Calculated properties

Crystal & Space group & Case & Functional & Remark & Result & experiment \\
\hline
orthorhombic Ir$_{5}$Mo & Amm2, No. 38 & - & vdW-DF-C09 & - & theoretical band gap E$_{g}$ 0.00 eV & - \\
rhombohedral Al$_{2}$Cu$_{4}$Ni & R3m, No. 160 & - & EAM (force field) & - & elastic stiffness c44 19.75 GPa; polycrystalline Poisson's ratio ν (Hill average) 0.372; polycrystalline longitudinal sound velocity 4.052 km s⁻¹; transverse sound velocity v$_{t}$ of the polycrystalline aggregate 1.827 km s⁻¹; Debye temperature from elastic constants 260.1 K & - \\
Y$_{2}$C electride(11$\bar{2}$0) surface & - & 10.7 Å film & WC & - & theoretical band gap E$_{g}$ 0.00 eV & bulk Y2C (R-3m): band gap = 0 eV (metallic, no gap) \\
tetragonal CuNiCoTi(110) surface & P4mm, No. 99 & 6.3 Å film & DFT-r2SCAN & - & net magnetic moment μ 0.18 μ_B/atom & - \\
Cs2Rb2KNaAs2 & P3m1 & - & DFT-PBEsol & - & density of electronic states g(E) within roughly 0.4 eV on either side of the Fermi level 0.602 states/eV per atom; formation energy referenced to the P$\bar{6}$m2 phases of Rb$_{4}$KNaAs$_{2}$ and Cs$_{4}$KNaAs$_{2}$ 5.730 meV atom⁻¹ & - \\
Ba2LaRh & P4/nmm & Y substituting for Ba (13-fold site), 1 in 16 & BEEF-vdW & doubtful: the moment doesn't fit the electron count, so bands are partly filled on this k-mesh & net spin magnetic moment per cell 0.647 Bohr magnetons; largest on-site spin moment 0.035 Bohr magnetons & - \\
tetragonal ZnSrSbF & P4/nmm, No. 129 & Zn$_{i}^{×}$, 32-atom cell & rMS-RPBEl & doubtful & net spin magnetic moment per cell 0.222 Bohr magnetons; largest on-site spin moment 0.044 Bohr magnetons & - \\
tetragonal FeCuSb(100) surface & P4/nmm, No. 129 & 9.6 Å film & DFT-HSE06 & doubtful: it includes the strain energy of another functional's geometry & specific surface energy 0.98 J/m² & - \\
orthorhombic Mo$_{4}$W$_{2}$Nb(110) surface & Fmmm, No. 69 & 5.1 Å film & DFT (LDA) & doubtful: it includes the strain energy of another functional's geometry & specific surface energy 3.56 J/m² & - \\
orthorhombic Ni$_{3}$Sr$_{2}$(100) surface & Immm, No. 71 & 8.4 Å film & DFT-HSE06 & doubtful: it includes the strain energy of another functional's geometry & specific surface energy 0.81 J/m² & - \\
R-Nb$_{2}$O$_{5}$(010) surface & C2/m, No. 12 & 9.6 Å film & DFT-HSE06 & - & electron affinity χ 3.66 eV & Nb2O5 (phase not stated): electron affinity = 4.25 eV \\
Zn2Si3O8 & C2/m & Ga substituting for Zn, 1 in 6 & DFT-HSE06 & - & theoretical largest spacing between adjacent energy levels near the Fermi level 3.433 eV; theoretical highest occupied to lowest unoccupied eigenvalue gap 0.973 eV; net spin magnetic moment per cell 1 Bohr magnetons; largest on-site spin moment 0.159 Bohr magnetons & - \\
tetragonal Cr$_{2}$SrAs$_{2}$ & I4/mmm, No. 139 & V$_{Cr}^{×}$, 25-atom cell, from the pure elements & DFT-r2SCAN & not the ground state; doubtful: it includes the strain energy of another functional's geometry & formation energy 0.04 eV & - \\
MgHfAl2 & P4/mmm & Ag substituting for Mg, 1 in 8 & DFT-r2SCAN & - & a 4.193 Å; c lattice constant 4.059 Å; average bond length at the dopant site (12 nearest neighbors) 2.913 Å; per-atom volume change ΔV/V$_{0}$ -0.512 % & - \\
Si5Ge3Sn2 & Imm2 & neutral Ge-on-Sn antisite (next to 2 Ge and 2 Si), 30-atom cell, from the pure elements & r2SCAN-L & doubtful: it includes the strain energy of another functional's geometry & formation energy -0.29 eV & - \\
rhombohedral PdCsF$_{6}$ & R$\bar{3}$m, No. 166 & Cu$_{Pd}$, 1 in 8 & DFT-PBEsol & - & ΔE$_{sub}$ 1.24 eV & - \\
hexagonal Y$_{5}$Si$_{3}$ & P6$_{3}$/mcm, No. 193 & Ca$_{Y}$ (15-fold site), 5% Ca & OFR2 & - & density of electronic states g(E) within roughly 0.4 eV on either side of the Fermi level 0.607 states/eV per atom & - \\
Cu2ZrS3 & - & neutral Cu-on-S antisite (next to 3 Cu and 1 Zr) in a sheet, 36-atom cell & r2SCAN+D3(BJ) & doubtful & ionisation energy 4.39 eV & - \\
monoclinic Si$_{2}$PN & P2/m, No. 10 & - & DFT (LDA) & doubtful: it includes the strain energy of another functional's geometry & formation energy referenced to the Pnnm phases of SiN and SiP 238.2 meV atom⁻¹ & - \\
hexagonal InPtSr(10$\bar{1}$0) surface & P$\bar{6}$2m, No. 189 & 6.6 Å film & DFT-HSE06 & - & theoretical band gap E$_{g}$ 0.00 eV & - \\
HfCo2P2 & P-3m1 & - & DFT-r2SCAN & - & a 3.649 Å; c lattice constant 5.931 Å & - \\
tetragonal RuW$_{8}$ & I4/mmm, No. 139 & - & DFT-r2SCAN & - & density of electronic states g(E) within roughly 0.2 eV on either side of the Fermi level 0.714 states/eV per atom & - \\
hexagonal GaIr$_{3}$Y$_{2}$ & P6$_{3}$/mmc, No. 194 & - & DFT-PBEsol & - & density of electronic states g(E) within roughly 0.4 eV on either side of the Fermi level 0.628 states/eV per atom & - \\
orthorhombic AgPdPtMg & Pmmm, No. 47 & Mg$_{Pd}^{×}$, 32-atom cell, from the pure elements & DFT-PBEsol & - & formation energy -0.63 eV & - \\
rhombohedral Ru$_{3}$Sr$_{2}$BaO$_{9}$ & R3m, No. 160 & - & DFT-PBEsol & doubtful: the cell and its end members may not have kept one structure & formation energy referenced to the R$\bar{3}$m phases of BaRuO$_{3}$ and SrRuO$_{3}$ 2.303 meV atom⁻¹ & - \\
PtAu7 & Fm-3m & neutral Au-on-Pt antisite, 32-atom cell & GAM & - & density of electronic states g(E) within roughly 0.4 eV on either side of the Fermi level 0.264 states/eV per atom & - \\
rhombohedral Zr$_{4}$S$_{3}$OH$_{4}$Br$_{4}$ & R3m, No. 160 & - & revTPSS & doubtful: it includes the strain energy of another functional's geometry & formation energy referenced to the R3m phases of ZrSHBr and ZrOHBr 1.504 meV atom⁻¹ & - \\
BaIr2Sn2 & P4/nmm & - & DFT-HSE06 & doubtful: it includes the strain energy of another functional's geometry & formation energy per atom -0.49 eV atom⁻¹ & - \\
orthorhombic SnMnCuSe$_{4}$ & Imma, No. 74 & V$_{Mn}^{×}$, 28-atom cell & DFT (LDA) & - & density of electronic states g(E) within roughly 0.4 eV on either side of the Fermi level 0.492 states/eV per atom; near-E$_{F}$ spin polarization 8.60 %; net spin magnetic moment per cell 9.232 Bohr magnetons; largest on-site spin moment 3.574 Bohr magnetons & - \\
alpha-MoNiO$_{4}$ & C2/m, No. 12 & - & DD-RSH-CAM & - & theoretical largest spacing between adjacent energy levels near the Fermi level 4.855 eV; theoretical highest occupied to lowest unoccupied eigenvalue gap 4.855 eV; largest on-site spin moment 1.814 Bohr magnetons & band gap = 2.0 eV, ordered moment = 1.45 μB (for Ni, 1.5 K, neutron powder diffraction) \\
tetragonal Ni$_{2}$VTiSi$_{4}$ & I4/mmm, No. 139 & - & DFT (LDA) & - & density of electronic states g(E) within roughly 0.4 eV on either side of the Fermi level 0.651 states/eV per atom & - \\
orthorhombic PtTa & Pmma, No. 51 & - & EAM (force field) & - & mean atomic volume 16.7 Å3/atom & - \\